{"compound": "Zn8S5Se3", "space_group": "P3m1", "method": "PBE+D3(BJ)", "hole eff. mass (directional harmonic avg.) [m_0]": 0.369}
{"compound": "orthorhombic Ni-Cu-In-Sn compound Ni₃Cu₃InSn", "space_group": "Pmm2", "system": "at the lattice parameters of Ni₃Au₃InSn", "method": "GGA-PBEsol", "total magnetic moment per atom [Bohr magnetons per atom]": 0.06}
{"compound": "zinc blende cadmium telluride", "space_group": "F4̄3m", "method": "optB86b-vdW", "cell volume per atom [Å³/atom]": 35.2, "lab value": "volume = 34.01 Å³/atom (diffraction)"}
{"compound": "orthorhombic Al1 As1 In2 Sb2", "space_group": "Imm2", "system": "-4.5% (001) biaxial strain", "method": "LDA", "remark": "doubtful: so small a gap may close between the k-points", "calculated Eg [eV]": 0.02}
{"compound": "monoclinic ordered Sc₀.₇₅In₀.₂₅N", "space_group": "P2₁/m", "system": "ε_[100] = +1.5%, uniaxial", "method": "SCAN", "calculated Eg [eV]": 1.27}
{"compound": "MgZn2O3", "space_group": "Imm2", "system": "+3% biaxial strain in the (001) plane, other dimensions held", "method": "WC", "calculated smallest valence-to-conduction band gap at the same k-point [eV]": 1.233, "lab value": "MgZn2O3 (alloy, P63mc): band gap = 3.99 eV (film, optical transmission)"}
{"compound": "trigonal Hg3 Mg3 Se2 Te4", "space_group": "P3m1", "method": "GGA-PBEsol", "G_VRH [GPa]": 13.13, "isotropic Young's modulus in the Voigt–Reuss–Hill (VRH) scheme [GPa]": 35.63, "elastic stiffness constant C11 [GPa]": 64.88, "elastic stiffness constant C12 [GPa]": 33.94, "elastic stiffness constant C13 [GPa]": 27.72, "elastic stiffness constant C33 [GPa]": 64.00}
{"compound": "trigonal ordered SnS₀.₅Se₁.₅", "space_group": "P3̄m1", "system": "-1% (0001) biaxial strain", "method": "PBE+D3", "calculated Eg [eV]": 0.53}
{"compound": "tetragonal N2 Se1 Th2", "space_group": "I4/mmm", "method": "mBJ", "hole eff. mass (directional harmonic avg.) [m_0]": 0.516}
{"compound": "SiO2", "space_group": "P6422", "system": "-1.2% biaxial strain in the (11-20) plane", "method": "Vashishta (force field)", "strain energy Es [meV atom⁻¹]": 1.174, "mean biaxial stress (tension positive) [GPa]": -1.193}
{"compound": "Mo3ReS8", "space_group": "P-6m2", "method": "PBE+D3(BJ)", "near-Fermi-level density of states (DOS, window half-width ≈ 0.4 eV) [states/eV per atom]": 0.256, "spin polarization P close to the Fermi level [%]": 8.24}
{"compound": "monoclinic Au-In-Sn compound AuInSn₃", "space_group": "Cc", "method": "PET-OMat-S (machine-learned potential)", "cell volume per atom [Å³/atom]": 26.1}
{"compound": "hexagonal Re1 S1 Se1", "space_group": "P6₃mc", "method": "LDA", "cell volume per atom [Å³/atom]": 17.7}
{"compound": "tetragonal As1 C1 Cs1 Y2", "space_group": "P4mm", "system": "+1% (001) biaxial strain", "method": "HSE06@PBE", "calculated smallest valence-to-conduction band gap at the same k-point [eV]": 1.369}
{"compound": "cubic Pt-Au compound PtAu₇", "space_group": "Fm3̄m", "method": "LDA", "remark": "doubtful: it includes the strain energy of another functional's geometry", "enthalpy of formation [eV per atom]": 0.06}
{"compound": "cubic Mg-Eu-Ni compound MgEuNi", "space_group": "P2₁3", "method": "PBE+U", "largest local spin magnetic moment μ_spin [μB]": 6.750}
{"compound": "η-AuSn₄", "space_group": "Ccce", "method": "GGA-PBEsol", "remark": "doubtful", "near-Fermi-level density of states (DOS, window half-width ≈ 0.2 eV) [states/eV per atom]": 0.478}
{"compound": "rock salt zinc oxide", "space_group": "Fm3̄m", "method": "optB88-vdW", "G_VRH [GPa]": 63.78, "isotropic Young's modulus in the Voigt–Reuss–Hill (VRH) scheme [GPa]": 170.0, "elastic stiffness constant C11 [GPa]": 228.4, "elastic stiffness constant C12 [GPa]": 140.0, "elastic stiffness constant C44 [GPa]": 81.57, "lab value": "ZnO (P63mc): shear modulus = 44.3 GPa, Young's modulus = 120 GPa (303 K)"}
{"compound": "monoclinic S2 Se1 Sn4 Te1", "space_group": "Pm", "method": "rVV10", "average distance from the Sn site to its first coordination shell [Å]": 2.751}
{"compound": "tetragonal La1 Li1 O8 Te2", "space_group": "I4̄", "method": "HSE06@PBE", "calculated smallest valence-to-conduction band gap at the same k-point [eV]": 3.986}
{"compound": "monoclinic Ge2 N4 Si1", "space_group": "Cc", "system": "shear strain of +1.2% between the [100] and [010] directions", "method": "GGA-PBE", "remark": "doubtful", "hole eff. mass (directional harmonic avg.) [m_0]": 1.430}
{"compound": "tetragonal palladium arsenide (Pd₃As)", "space_group": "I4̄", "system": "+2% (001) biaxial strain", "method": "PET-MAD-S 1.6 (machine-learned potential)", "cell volume per atom [Å³/atom]": 15.5}
{"compound": "GaBNP", "space_group": "P-6m2", "system": "+2.4% biaxial strain in the (0001) plane, other dimensions held", "method": "RPBE+D3", "strain energy Es [meV atom⁻¹]": 28.80, "mean biaxial stress (tension positive) [GPa]": 11.89}
{"compound": "monoclinic ordered PdGe₀.₅Si₀.₅", "space_group": "P2₁", "method": "LDA", "average Pd-site bond length (13 nearest neighbors) [Å]": 2.829}
{"compound": "trigonal S1 Se1 Sn2 Te2", "space_group": "P3m1", "method": "PET-OMAD-S (machine-learned potential)", "remark": "doubtful: it includes the strain energy of another functional's geometry", "enthalpy of formation [eV per atom]": -0.14}
{"compound": "trigonal ordered CdS₀.₅Se₀.₅", "space_group": "P3m1", "method": "PET-MAD-S 1.6 (machine-learned potential)", "cell volume per atom [Å³/atom]": 27.0}
{"compound": "monoclinic Ge1 O6 Zr2", "space_group": "C2", "method": "mBJ", "conduction-band effective mass [m_0]": 1.85}
{"compound": "trigonal yttrium scandium nitride (YSc₂N₃)", "space_group": "P3̄m1", "method": "SevenNet-l3i5 (machine-learned potential)", "elastic stiffness constant C44 [GPa]": 120.3}
{"compound": "rhombohedral indium gallium oxide (InGaO₃)", "space_group": "R3c", "system": "+3% (0001) biaxial strain, out-of-plane dimension fixed", "method": "AM05", "conduction-band effective mass [m_0]": 0.13}
{"compound": "In", "space_group": "Im-3m", "system": "started as I4/mmm", "method": "PET-MAD-S 1.6 (machine-learned potential)", "cell volume per atom [Å³/atom]": 26.4, "lab value": "In (I4/mmm): volume = 25.49 Å³/atom (diffraction)"}
{"compound": "orthorhombic bismuth lead zirconium oxide (Bi₂PbZrO₆)", "space_group": "Pmm2", "method": "SCAN", "enthalpy of formation [eV per atom]": -1.79}
{"compound": "trigonal F1 Fe1 Li2 O2", "space_group": "P3̄m1", "method": "PBE+U", "cell length a [Å]": 2.961, "c lattice constant [Å]": 14.44}